{"compound": "Cu", "space_group": "Fm-3m", "system": "(9 9 -1) facet, off-cut from (110), not reconstructed", "method": "RPBE on rescaled PBEsol geometries", "remark": "not checked against measurements", "vacuum work function [eV]": 4.2}
{"compound": "CoSi2", "system": "(375) facet, fluorite structure, unreconstructed, vicinal to (111), terraces terminated by a complete Si-Co-Si trilayer, most stable edge termination in PBEsol at mid-range chemical potentials, lowest-coordinated atom 5-fold Si, Si excess of 1 per period relative to bulk plus terraces", "method": "LDA on rescaled PBEsol geometries", "remark": "not checked against measurements", "vacuum work function [eV]": 5.1}
{"compound": "PtAl2", "space_group": "Fm-3m", "system": "(211) facet", "method": "r2SCAN+rVV10//rev-vdW-DF2", "remark": "not checked against measurements; the surface reconstructs far from this termination", "vacuum work function [eV]": 4.4}
{"compound": "VSi2", "space_group": "P6222", "system": "(10-10) facet, outer planes as cut: Si2/Si/V2/Si at depths of 0.0/0.6/1.3/2.0 Å", "method": "RPBE//rev-vdW-DF2", "remark": "not checked against measurements", "vacuum work function [eV]": 4.3, "observed": "VSi2 (P6422): work function = 4.63 eV (photoemission in ultrahigh vacuum)"}